Calculated properties

crystal  space group  system  theory  cell volume per atom [Å³ per atom]  observed
YGaF6  Fm-3m  -  r²SCAN0  16.4  -
KMoCl4  C2  -  rev-vdW-DF2  25.3  -
K$_3$Ag$_3$As$_2$  R$\bar{3}$m, #166  -  r²SCAN  27.6  volume 27.64 Å³/atom (diffraction)
K$_4$CrAgAs$_2$  Imm2, #44  -  r²SCAN  30.0  -
LuAuPb  Pnma, #62  no spin  r²SCAN  23.9  -
CsKMnFe4O9  Cmcm  -  r²SCAN+U  13.5  -
Cs2AuBi  Cmcm  -  r²SCAN+rVV10  42.4  -
PbMnO$_3$ (lead manganite)  Pnma, #62  -  r²SCAN+U  11.6  -
Lu4Ru7Ge6  Im-3m  -  r²SCAN  16.4  volume 16.45 Å³/atom (diffraction)
Na$_2$WCl$_6$  P2$_1$/c, #14  -  r²SCAN+rVV10  23.3  -
ZnCo$_4$O$_5$  I$\bar{4}$m2, #119  -  r²SCAN+U  11.9  -
rhombohedral lead niobate  R3m, #160  -  HSE06  13.9  volume 13.62 Å³/atom (diffraction)